{"compound": "Ca2ZnTe2S", "space_group": "Immm", "method": "WC", "enthalpy of formation [eV/atom]": -1.29}
{"compound": "SrMg2H6", "space_group": "P-31m", "system": "(11-20) biaxial strain, ε∥ = -2.25%, ε⊥ = 0", "method": "DFT (LDA)", "E_strained − E_unstrained [meV atom⁻¹]": 3.728, "mean biaxial stress (tension positive) [GPa]": -2.246}
{"compound": "CoRu3Pd4Si4", "space_group": "I-42m", "method": "PET-OMat-S (machine-learned potential)", "enthalpy of formation [eV/atom]": -0.40}
{"compound": "HfTiMoNi", "space_group": "P4mm", "method": "PET-OMat-S (machine-learned potential)", "enthalpy of formation [eV/atom]": -0.27}
{"compound": "LaRu2Si2N", "space_group": "I4/mmm", "system": "-1.5% uniaxial strain along [110]", "method": "DFT-PBEsol", "lowest zone-center optical phonon frequency (negative if imaginary) [1/cm]": 83.88}
{"compound": "Ru2Ni", "space_group": "P-3m1", "method": "DFT-r2SCAN", "300 K lattice-scattering resistivity in the basal plane [uOhm cm]": 14.17, "phonon contribution to the c-axis resistivity at room temperature [uOhm cm]": 20.96, "λe-ph": 0.754, "electron mean free path at room temperature [nm]": 3.277}
{"compound": "Y3InS6", "space_group": "R3", "method": "MACE-MPA-0 (machine-learned potential)", "single-crystal elastic constant C44 [GPa]": 24.98, "Voigt-Reuss-Hill Poisson ratio ν_VRH": 0.346, "isotropic aggregate VP [km s⁻¹]": 5.038, "vt (polycrystal) [km s⁻¹]": 2.445, "Debye characteristic temperature from elastic data [K]": 280.4}
{"compound": "B2NP", "space_group": "P-4m2", "system": "+3% (110) biaxial strain", "method": "mBEEF", "calculated Eg [eV]": 1.19}
{"compound": "C7Si", "space_group": "R3m", "method": "DFT-HSE06", "V/N [A^3/atom]": 6.7}
{"compound": "Cd3STe2", "space_group": "Imm2", "system": "-2% (001) biaxial strain", "method": "DFT-PBEsol", "calculated Eg [eV]": 0.43}
{"compound": "orthorhombic BaSi2", "system": "under uniaxial strain of -3% in the [010] direction, other dimensions fixed", "experimental value": "BaSi2 (Pnma): smallest direct gap 1.39 eV (film, 500 nm, 295 K, direct absorption edge from photocurrent spectrum)", "method": "DFT-HSE06", "calculated direct band gap [eV]": 1.465}
{"compound": "SrZn4", "space_group": "I4/mmm", "method": "r2SCAN+rVV10", "V/N [A^3/atom]": 19.1}